Simulation summary

formula	space group	case	theory	remark	volume per atom [Å^3/atom]	measured
orthorhombic LiGaSnSe₄	Ama2, no. 40	-	r2SCAN meta-GGA	-	26.4	-
monoclinic Cd₄ZnSe₃STe	C2, no. 5	Imm2 order with 40% unlike pairs	HSE06 hybrid DFT	-	28.1	-
Mn2IrIn	F-43m	-	DFT (PBEsol)	-	14.8	-
cubic ReNiSn	P4̄3m, no. 215	at 15 GPa	r2SCAN meta-GGA	-	15.6	-
monoclinic Sr₆AsP₂At₃	C2/m, no. 12	-	PET-MAD-S 1.6 (machine-learned potential)	-	37.2	-
tetragonal Li₈Zn	I4/mmm, no. 139	-	AM05	-	17.9	-
hexagonal ZnSe	P6₃/mmc, no. 194	-	r2SCAN meta-GGA	-	19.0	ZnSe (F-43m): volume = 22.55 Å³/atom (diffraction)
HfWSe4	P-3m1	-	optB88-vdW	-	23.7	-
C28H14S2	P-1	-	r2SCAN+D3(BJ)	doubtful: the cell isn't fully relaxed	10.1	volume = 10.58 Å³/atom (297 K, diffraction)
Sc2TiIn	P4/mmm	-	r2SCAN meta-GGA	-	21.6	-
hexagonal TaPtSi	P6̄2m, no. 189	-	DFT (PBEsol)	-	15.0	-
cubic W₃Au	Pm3̄n, no. 223	+0.8% uniaxial strain along [111]	AM05	-	15.8	-
rhombohedral Al₆GaP₄As₃	R3m, no. 160	+1.6% biaxial strain in the (0001) plane	DFT (PBEsol)	-	22.0	-
monoclinic RbSeO₂F	P2₁/m, no. 11	+0.8% biaxial strain in the (001) plane	MACE-MPA-0 (machine-learned potential)	-	23.0	-
orthorhombic Sr₂BiTaO₆	Amm2, no. 38	-	MACE-MPA-0+D3(BJ) (machine-learned potential)	doubtful: it relaxed to a cell whose proportions differ from the given one's by over 8%	22.2	-
hexagonal SnNi₅	P6̄2m, no. 189	-	r2SCAN meta-GGA	doubtful	11.9	-